Simulation summary

We ran GFN1-xTB (tight binding) on W3ReS2Se6 in Pm (+0.5% biaxial strain in the (001) plane) and found that its cell volume per atom is 18.4 A^3/atom.

When Cd2Zn2S3Se in P3m1, no. 156 is calculated with PET-OMat-S (machine-learned potential), the cell volume per atom is 24.0 A^3/atom.

When HfZrTa2O8 in Pm, no. 6 is calculated with GGA-PBEsol, the cell volume per atom is 10.9 A^3/atom.

When Ti3Nb2Al11 in P4mm, no. 99 is calculated with PET-MAD-S 1.6 (machine-learned potential) (remark: without LO-TO splitting), the highest phonon wavenumber at q = 0 (without LO–TO splitting) is 362 cm-1.

We ran GGA-PBE on PdNi3Si2 in P-3m1, no. 164 and found that its cell volume per atom is 11.9 A^3/atom.

We ran GGA-PBE on CoTi in Pm-3m, no. 221 and found that its cell volume per atom is 13.4 A^3/atom.

We ran GGA-PBEsol on YScGaN3 in Cm, no. 8 ((001) biaxial strain, ε = -2%) and found that its cell volume per atom is 11.5 A^3/atom.

When Ba2BiTaO6 in R-3 (+0.8% biaxial strain in the (10-10) plane) is calculated with GGA-PBEsol (remark: doubtful: the cells may differ in a second way, such as a distortion that only some of them made, so their differences needn't come from the stated change), the calculated bandgap is 2.35 eV. Measurements on Ba2BiTaO6 (R-3) find a band gap of 3.2 eV (film, 40 nm, optical absorption).

When T′-phase La2CuO4 (+1.5% [100]/[001] shear strain) is calculated with GGA-PBEsol, the elastic strain energy is 0.465 meV/atom and the shear stress component is 0.714 GPa.

When tetragonal WSi2 in I4/mmm, no. 139 is calculated with GGA-PBEsol, the cell volume per atom is 13.4 A^3/atom. Measurements on it find a volume of 13.48 Å³/atom (diffraction).

We ran GGA-PBE on Sc3InN4 in R-3m, no. 166 (+1.2% [1-100] uniaxial strain) (remark: doubtful) and found that its me* is 0.44 m0.

We ran PBE+D3(BJ) on ScIn2P2Sb in P-6m2 and found that its DOS near EF (about ±0.2 eV) is 0.361 states/eV per atom.

We ran GGA-PBEsol on WN in P63/mmc, no. 194 and found that its cell volume per atom is 10.0 A^3/atom. Experiment gives WN (P-6m2) a volume of 10.23 Å³/atom (diffraction).

When Hf5C5O2 in C2/m, no. 12 is calculated with SevenNet-0 (machine-learned potential), the E_form is -1.31 eV per atom.

When GaAlO3 in Cm, no. 8 (-1.5% [001] uniaxial strain) is calculated with GGA-PBEsol, the mh* (harmonic average over directions) is 3.572 m0, the elastic strain energy is 1.853 meV/atom and the uniaxial stress (tension positive) is -3.710 GPa.

We ran LDA on NbZr3Si4 in Pmmm, no. 47 (in the NbTi3Si4 lattice) and found that its DOS near EF (about ±0.2 eV) is 0.500 states/eV per atom.

When RuFe in Cmmm, no. 65 is calculated with WC, the magnetic moment is 1.60 Bohr magnetons per atom.

We ran GGA-PBE on In2GaAl3N6 in Cm and found that its cell volume per atom is 12.5 A^3/atom.

When 14H-SiC ((10-10) biaxial strain, ε = -3%) is calculated with GFN1-xTB (tight binding), the me* is 0.63 m0. In the lab, unstrained SiC (α, wurtzite, P63mc) shows an electron mass of 0.6 m_e.

We ran PBE+U on AgPtMnF6 in Cc, no. 9 and found that its largest atomic spin magnetic moment is 4.620 μB.

When BN in P-6m2 is calculated with LDA, the calculated min. direct gap is 4.288 eV. In experiments on BN (hexagonal layered, P63/mmc), the smallest direct gap is 6.36 eV (film, 300 K, photocurrent excitation spectroscopy).

We ran GGA-PBE on AlBN2 in P3m1, no. 156 (-4.5% (0001) biaxial strain, out-of-plane dimension fixed) and found that its calculated min. direct gap is 4.333 eV.

We ran GLLB-SC on ZrSiC2 in P63mc, no. 186 ((0001) biaxial strain, ε = -3%) and found that its me* is 0.49 m0.

When PdNi3Si4 in Pmc21, no. 26 is calculated with GGA-PBE, the E_form is -0.49 eV per atom.

We ran LAK on RuAg2 in Fm-3m and found that its electronic density of states at the Fermi level N(EF) is 0.506 states/eV per atom, its electron spin polarization in an energy window around EF is -27.52 % and its largest atomic spin magnetic moment is 2.007 μB.

When GaInBN3 in P3m1 is calculated with r²SCAN, the E_form is -0.15 eV per atom.

We ran GGA-PBE on Cd2HgS2Se in P3m1, no. 156 and found that its density ρ is 5.698 g cm⁻³, its average nearest-neighbor distance is 2.596 Å, its lattice parameter a is 4.275 Å, its length of lattice vector c is 10.47 Å and its mean Hg-site bond distance (CN = 4) is 2.607 Å.

When B2NSb in R3m, no. 160 is calculated with GGA-PBEsol, the E_form is 0.69 eV per atom.

We ran GGA-PBEsol on B2 NiMn in Pm-3m and found that its lattice parameter a is 2.869 Å, its density ρ is 7.992 g cm⁻³, its average nearest-neighbor distance is 2.484 Å, its shortest Mn–neighbor distance in the first coordination shell is 2.484 Å and its longest Mn–neighbour distance in the first coordination sphere is 2.484 Å. Experimentally, it has a = 2.97 Å (β, cubic, powder, precipitate isolated from aged Fe-Ni-Mn martensite, X-ray diffraction).

We ran GW (G0W0@PBE) on InAlPAs in Pmm2, no. 25 (under an applied pressure of 1 GPa) and found that its calculated bandgap is 1.51 eV.

We ran LAK on HfMoTi2O8 in Cmmm and found that its magnetic moment is 0.17 Bohr magnetons per atom.

We ran HSE06@PBE on a 2D sheet of WS2 (uniaxially strained in-plane by +0.5%, normal to a shortest lattice vector) and found that its electron affinity is 3.43 eV.